DFT results

* triclinic ScSnSbS₅ (space group P1̄): r2SCAN+rVV10 net spin moment 0.00 μ_B/atom
* orthorhombic Ca₃Ru (space group Cmcm): DFT-r2SCAN volumetric mass density 2.59 g/cc, energy relative to competing phases 66 meV per atom, crystal binding energy relative to isolated atoms 3.07 eV per atom, DOS at the Fermi level 0.46 per eV per atom
* hexagonal YZrO₂N (space group P6₃cm), ion: O, by: vacancy, directions: 1: a learned potential (on structures that it relaxed and DFT didn't) ML-potential V_O hopping barrier E_mig for the easiest percolating pathway 1.38 eV
* triclinic Ag₂TaXeF₁₁ (space group P1): a test of r2SCAN+rVV10's magnetic order (no splitting calculated) average altermagnetic spin splitting (HSE06) 0.000 eV
* Au4ZnGa7 (space group P-43m): DFT-r2SCAN net spin moment 0.00 μ_B/atom
* monoclinic ordered AgInTe₁.₅S₀.₅ (space group C2): DFT-HSE06 theoretical bandgap 1.06 eV
* Sc2GeSe4 (space group Fd-3m): r2SCAN+rVV10 volumetric mass density 4.45 g/cc, energy relative to competing phases 87 meV per atom, crystal binding energy relative to isolated atoms 4.71 eV per atom
* orthorhombic MoMn₂C₂ (space group Cmcm), (132) face: DFT-r2SCAN (remark: perhaps lowered by a distortion) γ_surf 1.96 J/m²
* hexagonal ReMnC (space group P6₃mc): DFT-r2SCAN net spin moment 0.00 μ_B/atom
* triclinic Sc₂Si₅Sb₃ (space group P1̄): r2SCAN+rVV10 cell volume per atom 23.9 Å³/atom
* monoclinic HfZr₄C₄ (space group C2/m): DFT-r2SCAN volumetric mass density 7.55 g/cc, energy relative to competing phases 6 meV per atom, crystal binding energy relative to isolated atoms 7.59 eV per atom, DOS at the Fermi level 0.25 per eV per atom
* MnSi2B2O8 (space group P-3c1): r2SCAN+U (remark: the magnetic order is undecided) net spin moment 0.38 μ_B/atom
* InP: AFQMC on cohesion (against r2SCAN+rVV10) AFQMC correction to the cohesive energy -0.07 eV per atom
* Cr4TcMn5H10 (space group P4/m): DFT-r2SCAN formation enthalpy -0.01 eV per atom
* monoclinic Nb₂O₃I₄ (space group C2/c): DD-r2SCANH with spin-orbit coupling theoretical bandgap 1.69 eV
* rutile CoF₂: r2SCAN+U volumetric mass density 4.58 g/cc, energy relative to competing phases -365 meV per atom; vs measured: density 4.46 g/cm³ (298 K)
* rhombohedral ordered Cu₂OsTa₀.₇₅Nb₀.₂₅O₆ (space group R3̄): r2SCAN+U maximum atomic magnetic moment μ_max 1.19 μ_B, μ0M 0.00 T, absolute spin polarisation at the Fermi level 7 %, energy of the lowest non-ferromagnetic order relative to the ferromagnetic state -106 meV per magnetic atom
* triclinic HfNbCu₂ (space group P1̄): DFT-r2SCAN cell volume per atom 15.5 Å³/atom
* monoclinic ZnHf₂O₅ (space group Cc): DFT-r2SCAN volumetric mass density 8.32 g/cc, energy relative to competing phases 80 meV per atom, crystal binding energy relative to isolated atoms 6.73 eV per atom
* rhombohedral Cr₂W₂O₉ (space group R3̄c): DFT-HSE06 theoretical smallest direct gap 2.87 eV
* monoclinic Sr₂TeO₅ (space group C2/m), spin polarisation off: DFT-r2SCAN formation enthalpy -2.32 eV per atom
* monoclinic NiMoO₃ (space group P2₁/m): r2SCAN+U maximum atomic magnetic moment μ_max 1.66 μ_B, μ0M 0.43 T, absolute spin polarisation at the Fermi level 100 %, energy of the lowest non-ferromagnetic order relative to the ferromagnetic state -46 meV per magnetic atom
* monoclinic Na₅Cd₄ReO₁₀ (space group C2/m): r2SCAN+rVV10 shear modulus of elasticity 44 GPa, tensile modulus 112 GPa
* Bi2MnSnS6 (space group P21/c): r2SCAN+rVV10 formation enthalpy -0.59 eV per atom
* Sr-gehlenite (Sr₂Al₂SiO₇) (space group P4̄2₁m): DFT-r2SCAN cell volume per atom 13.4 Å³/atom
* monoclinic FeCrO₃ (space group C2/m): DFT-HSE06 theoretical bandgap 3.57 eV; vs measured: FeCrO3 (alloy, R-3c): band gap 1.67 eV (diffuse reflectance at room temperature)
* monoclinic SrCoPd (space group C2/m): DFT-r2SCAN maximum atomic magnetic moment μ_max 2.11 μ_B, absolute spin polarisation at the Fermi level 49 %
* monoclinic Mg₂VO₄ (space group P2₁/m): DFT-r2SCAN volumetric mass density 3.75 g/cc, energy relative to competing phases 131 meV per atom, crystal binding energy relative to isolated atoms 5.51 eV per atom, DOS at the Fermi level 0.22 per eV per atom; vs measured: Mg2VO4 (spinel, Fd-3m): density 3.66 g/cm³ (X-ray density)
* monoclinic NdFeC₂ (space group Cc): DFT-r2SCAN (remark: 4f moments left out) maximum atomic magnetic moment μ_max 1.67 μ_B, μ0M 0.00 T, absolute spin polarisation at the Fermi level 0.00 %, energy of the lowest non-ferromagnetic order relative to the ferromagnetic state -84 meV per magnetic atom
* tetragonal Ca₃MgFe₄Sn₁₂ (space group P4₂/mmc): DFT-r2SCAN bulk modulus K 55 GPa
* monoclinic Co₃In₃P₄ (space group P2₁/m): r2SCAN+rVV10 formation enthalpy -0.31 eV per atom
* triclinic K₂ReCl₂F₄ (space group P1̄): DFT-r2SCAN volumetric mass density 3.72 g/cc, energy relative to competing phases 20 meV per atom, crystal binding energy relative to isolated atoms 4.06 eV per atom